First-principles data

CoPtCu2 (Pmmm) | MACE-MPA-0 (machine-learned potential) | volume: 13 Å³ per atom
niobium subcarbide (P-3m1), constrained to the Sc2C lattice | GGA-PBE | density of states within about 0.2 eV of the Fermi level: 0.939 states/eV per atom | mean Fermi velocity: 2.156 10⁵ m/s
CsCl-type ruthenium monosilicide (Pm-3m), at 3 GPa | PW91 | calculated band gap: 0.0 eV [observed: RuSi (P213) at ambient pressure: band gap = 0.31 eV (activated resistivity)]
Al3Cu3Ni2 (P4mm), at 5 GPa | GGA-PBEsol | lattice constant a: 3.023 Å | lattice constant c: 10.38 Å | density: 6.806 g/cm³ | mean distance to the nearest neighbour: 2.440 Å | shortest distance from Al to its first shell of neighbours: 2.384 Å | longest distance from Al to its first shell of neighbours: 3.023 Å
A15 IrMo3, -0.75% (110) biaxial strain | r²SCAN | density: 13.05 g/cm³ | mean distance to the nearest neighbour: 2.550 Å | shortest distance from Ir to its first shell of neighbours: 2.765 Å | longest distance from Ir to its first shell of neighbours: 2.792 Å | strain normal to the (110) plane: 0.769 %
BST 50/50 (P4mm) | WC (remark: doubtful) | hole mass (harmonic mean over directions): 1.242 m_e
ordered GaTe0.5Se0.5 (R3m) | optB88-vdW (remark: without LO-TO splitting) | highest zone-center phonon frequency: 285 cm⁻¹
Sc3In2N5 (I4/mmm), +2% biaxial strain in the (001) plane | GGA-PBEsol | lattice constant a: 3.267 Å | lattice constant c: 22.53 Å | density: 6.002 g/cm³ | mean distance to the nearest neighbour: 2.228 Å | shortest distance from N to its first shell of neighbours: 2.167 Å | longest distance from N to its first shell of neighbours: 2.311 Å
half-Heusler NiHfSi | PW91 | formation energy: -0.8 eV per atom
MoSnO4 (Cmmm) | MACE-MPA-0 (machine-learned potential) | volume: 12 Å³ per atom
SrCaRu2O6 (P4/mmm) | r²SCAN | spin polarisation near the Fermi level: -71.90 %
hcp cobalt metal (P6_3/mmc) | GGA-PBEsol | density of states within about 0.2 eV of the Fermi level: 0.849 states/eV per atom | mean Fermi velocity: 3.723 10⁵ m/s | spin polarisation near the Fermi level: -61.12 % | largest spin moment on one atom: 1.587 μB [observed: ordered moment = 1.72 μB (for Co, 0 K, neutron diffraction)]
WMoSSe3 (P3m1), +2% biaxial strain in the (0001) plane | PBE+D3(BJ) | lattice constant a: 3.310 Å | lattice constant c: 12.51 Å | density: 7.678 g/cm³ | mean distance to the nearest neighbour: 2.503 Å | shortest distance from Se to its first shell of neighbours: 2.533 Å | longest distance from Se to its first shell of neighbours: 2.550 Å
manganese(II) telluride (P6_3/mmc), under uniaxial strain of -2% in the [11-20] direction | TPSS (remark: not the ground state) | net magnetic moment: 1.9 μB per atom
Al2LuLaO6 (R32) | HSE06@PBE | calculated smallest direct gap: 7.392 eV
Co6FeMn (Fm-3m) | GGA-PBE (remark: doubtful) | net magnetic moment: 1.7 μB per atom